Calculated properties

According to DFT (PBEsol), MgGaAlO4 (Imma) (-2.4% uniaxial strain along [100]) has a length of lattice vector a of 5.640 angstrom, a b-axis lattice constant of 5.850 angstrom, a length of lattice vector c of 8.374 angstrom, a ρ of 4.448 g/cc, an average nearest-neighbour interatomic distance of 1.935 angstrom and a minimum first-shell distance around Al of 1.919 angstrom. According to WC, LiC (P63/mmc) (remark: doubtful: it includes the strain energy of another functional's geometry) has a relative total energy (Immm phase taken as zero) of 2069 meV atom⁻¹. At the DFT (PBE) level, Cs4BiTaCl12 (R-3m) shows a formation enthalpy of -1.65 eV/atom. At the DFT (PBEsol) level, ZnIn2SiO6 (R-3) shows a mean atomic volume of 10.5 Å^3/atom. At the rev-vdW-DF2 level, ordered SnS0.25Se0.75 (Pm) shows a mean atomic volume of 26.7 Å^3/atom. According to PBE+U, Lu4GdPd2In4 (Pbam) has a mean atomic volume of 23.8 Å^3/atom. At the rSCAN level, WMoP2Cl2 (P-6m2) shows a mean density of states in a window of roughly ±0.2 eV centred on EF of 0.633 states/eV per atom. At the PET-OMat-S (machine-learned potential) level, Ni4SiGe3 (Pm) shows a mean atomic volume of 13.3 Å^3/atom. In experiments on Sn (I41/amd), the volume is 27.05 Å³/atom (diffraction). At the DFT (PBE) level, body-centered cubic Sn shows a mean atomic volume of 27.6 Å^3/atom. At the DFT (PBEsol) level, an atomically thin sheet of Ge2PBr (-2% biaxial strain in its plane) shows a CBM depth below vacuum of 4.23 eV. At the PW91 level, PdNi6In5 (Imm2) (+2% biaxial strain in the (001) plane) shows a mean density of states in a window of roughly ±0.4 eV centred on EF of 0.630 states/eV per atom. According to PET-MAD-S 1.6 (machine-learned potential), In2GaP3 (Imm2) has a formation enthalpy of -0.41 eV/atom. According to PBE+D3(BJ), BiSbSe3 (Cm) has a formation enthalpy of -0.28 eV/atom. According to HSE06 hybrid DFT, Cs2KLiCl4 (P4mm) has a calculated direct gap Eg,dir of 5.361 eV. According to HSE06 hybrid DFT, BaMgMoWO8 (I-4) has a calculated bandgap of 4.65 eV. According to DFT (PBEsol), MoReS3Se (P3m1) (remark: doubtful: it includes the strain energy of another functional's geometry) has a formation enthalpy of -0.62 eV/atom. According to PBEsol0, GaAlN2 (R3m) (R3m order with 25% unlike pairs) has a calculated bandgap of 4.39 eV. In experiments on MnBi (low-temperature phase, NiAs type, P63/mmc), the ordered moment is 4 μB (for Mn, 10 K, neutron diffraction). At the DFT (PBE) level, MnBi (P63/mmc) (spins alternating (0001) planes) shows a mean density of states in a window of roughly ±0.4 eV centred on EF of 0.855 states/eV per atom, a largest single-site spin moment (m_max) of 3.527 μB and an energy relative to the FM-initialized state of 153.6 meV per Mn atom. According to SevenNet-l3i5 (machine-learned potential), ordered InP0.5Sb0.5 (R3m) (-2.4% uniaxial strain along [1-100]) has an E(ε) − E(0) of 2.854 meV atom⁻¹ and a tension-positive uniaxial stress of -1.187 GPa. At the DFT (PBEsol) level, Si7C (P-43m) (-0.8% biaxial strain in the (111) plane) shows a mean density of states in a window of roughly ±0.2 eV centred on EF of 0.066 states/eV per atom, an E(ε) − E(0) of 1.719 meV atom⁻¹ and a ⟨σ∥⟩ (tension positive) of -2.024 GPa. At the PBE+D3(BJ) level, Mo2SSe2Te (P3m1) shows a length of lattice vector a of 3.296 angstrom, a length of lattice vector c of 12.82 angstrom, a ρ of 7.014 g/cc, an average nearest-neighbour interatomic distance of 2.522 angstrom, a minimum first-shell distance around Mo of 2.426 angstrom and a largest Mo–ligand distance in the first coordination shell of 2.698 angstrom. Experiment gives unstrained Nb3Al (Pm-3n) a band gap of 0 eV (a metal, no gap). At the DFT (PBEsol) level, Cr3Si-type Nb3Al (-1% biaxial strain in the (110) plane) shows a calculated bandgap of 0.00 eV. According to PET-OMat-S (machine-learned potential), Pd3Cu (Pmmm) (remark: without LO-TO splitting) has a top zone-centre optical mode of 210 cm⁻¹. According to PET-OMat-S (machine-learned potential), MgCdSnGeO6 (R3) (+3% biaxial strain in the (0001) plane) has an E(ε) − E(0) of 20.44 meV atom⁻¹ and a ⟨σ∥⟩ (tension positive) of 9.236 GPa.